We ran PET-OMat-S (machine-learned potential) on HgMnSSe in Cm (remark: doubtful) and found that its volume is 26 Å³/atom.
When SiGe in Ama2 is calculated with GGA-PBE, the volume is 22 Å³/atom.
We ran r²SCAN on rock salt LiCl in Fm-3m (-2% uniaxial deformation along [111]) (remark: doubtful) and found that its volume is 17 Å³/atom. In the lab, unstrained LiCl (Fm-3m) shows a volume of 17.00 Å³/atom (diffraction).
We ran r²SCAN on ScCu2GaO4 in P-3m1 and found that its volume is 12 Å³/atom.
We ran PET-OMAD-S (machine-learned potential) on PtNiTe2 in R3m (+1.6% isotropic strain within the (0001) plane) and found that its volume is 21 Å³/atom.
When hexagonal diamond Sn is calculated with GGA-PBEsol, the volume is 35 Å³/atom. Measurements on Sn (I41/amd) find a volume of 27.06 Å³/atom (298 K, diffraction).
We ran r²SCAN on ordered In0.75Ga0.25P in P-43m and found that its volume is 24 Å³/atom.
We ran GGA-PBEsol on Pb2NbSnO6 in I4/m (remark: doubtful: two programs disagree under PBEsol) and found that its volume is 14 Å³/atom.
We ran GGA-PBEsol on Au3CuSn4 in P-3m1 and found that its volume is 21 Å³/atom.
We ran PET-OMat-S (machine-learned potential) on 6H-RbMgF3 (+2.4% isotropic strain within the (0001) plane) and found that its volume is 15 Å³/atom.
When TiWC2 in Pmm2 is calculated with LAK, the volume is 11 Å³/atom.
When TiNb2TaSi4 in Pmm2 (-2% uniaxial deformation along [100]) is calculated with GGA-PBEsol, the volume is 15 Å³/atom.